Simulation summary

Formula	Space group	Case	measured	Functional	Net magnetic moment [μB per atom]
BiVO3	R3m	-	-	DFT-HSE06	0.40
MnNi2In	Fm-3m	on the lattice of MnCu2In	unstrained MnNi2In (L21, Fm-3m): saturation moment per atom = 1.11 μB (spontaneous magnetisation at 4.2 or 5 K)	DFT-PBE	1.10
LaCrGe3	P63/mmc	+3% uniaxial strain along [11-20], other dimensions held	unstrained LaCrGe3 (hexagonal, P63/mmc): saturation moment per atom = 0.25 μB	DFT-PBE	0.27
MnFe2Co	Pmmm	-2.25% uniaxial strain along [100], other dimensions held	-	WC	1.99
LiV2O5	Pnma	-	-	DFT-PBEsol	0.12
Sr3CoFe2O6	P4/mmm	-	-	DFT (LDA)	0.56
MnNiGaSn	F-43m	-	-	DFT-PBE	0.95
NiPt	Pm-3m	on the lattice of NiAl	unstrained NiPt (disordered, Fm-3m): saturation moment per atom = 0.25 μB (disordered, vibrating sample magnetometer)	DFT-PBEsol	0.00